Computed values

In4CdZn3Mg4 [P-43m, No. 215] by DFT (PBEsol) => density of electronic states g(E) within roughly 0.4 eV on either side of the Fermi level 0.350 states/eV per atom, highest phonon frequency at q = 0 for the cell used in the calculation 218.0 1/cm, energy relative to the composition-weighted average of MgZnIn and MgCdIn in their F-43m forms 1.710 meV per atom
PbGaNaO4 [I-4, No. 82] by MS0 => hole effective mass (harmonic mean over directions) 1.220 m_0
Sb2O3 [P2_1/c, No. 14], (010)-plane biaxial strain: -3.6% by r2SCAN+D3(BJ) (remark: doubtful: it relaxed to a cell whose proportions differ from the given one's by over 8%; without LO-TO splitting) => maximum zone-center phonon frequency (no LO-TO splitting) 709 1/cm; vs experiment: unstrained Sb2O3 (Pccn): highest zone-centre phonon = 683.3 cm⁻¹ (powder, Raman)
Ga3Pd2Ca [P6/mmm, No. 191] by DFT (PBEsol) => average volume per atom 17.4 Å3/atom
PtIr2Cr3Zr6 [Cmmm, No. 65] by DFT (PBEsol) (remark: without LO-TO splitting) => maximum zone-center phonon frequency (no LO-TO splitting) 246 1/cm
GaHgF4 [P-1, No. 2] by r2SCAN+D3(BJ) => ΔHf -2.33 eV/atom
Ca4GeP [P4/mmm, No. 123] by MN15-L => density of electronic states g(E) within roughly 0.4 eV on either side of the Fermi level 0.396 states/eV per atom
Al2Li2SeTe3 [C2, No. 5] by DFT (PBEsol) => hole effective mass (harmonic mean over directions) 0.451 m_0, Hill-averaged shear modulus GH 13.62 GPa, polycrystalline Young's modulus (Hill) 35.76 GPa, highest phonon frequency at q = 0 for the cell used in the calculation 354.9 1/cm, Poisson's ratio from the Hill-averaged bulk and shear moduli 0.313, polycrystalline longitudinal elastic wave velocity vl 3.548 km s⁻¹
InZr6Al [P4/mmm] by DFT (PBEsol) => lowest optical-branch frequency at the BZ center (negative for an imaginary mode) 112.8 1/cm, basal-plane ρe-ph at 300 K 35.59 μΩ·cm, phonon resistivity ρph parallel to c at T = 300 K 37.79 μΩ·cm, EPC constant λ 0.382, mean free path of electrons at 300 K 4.587 nm
K3O4Cl [I4/mmm, No. 139] by HSEsol => lowest optical-branch frequency at the BZ center (negative for an imaginary mode) 28.68 1/cm
AlIn2N3 [P-3m1, No. 164] by r2SCAN meta-GGA (remark: without LO-TO splitting) => maximum zone-center phonon frequency (no LO-TO splitting) 632 1/cm
ordered SbSe0.5S1.5 [Cm, No. 8] by PET-MAD-S 1.6+D3(BJ) (machine-learned potential) => ΔHf -0.31 eV/atom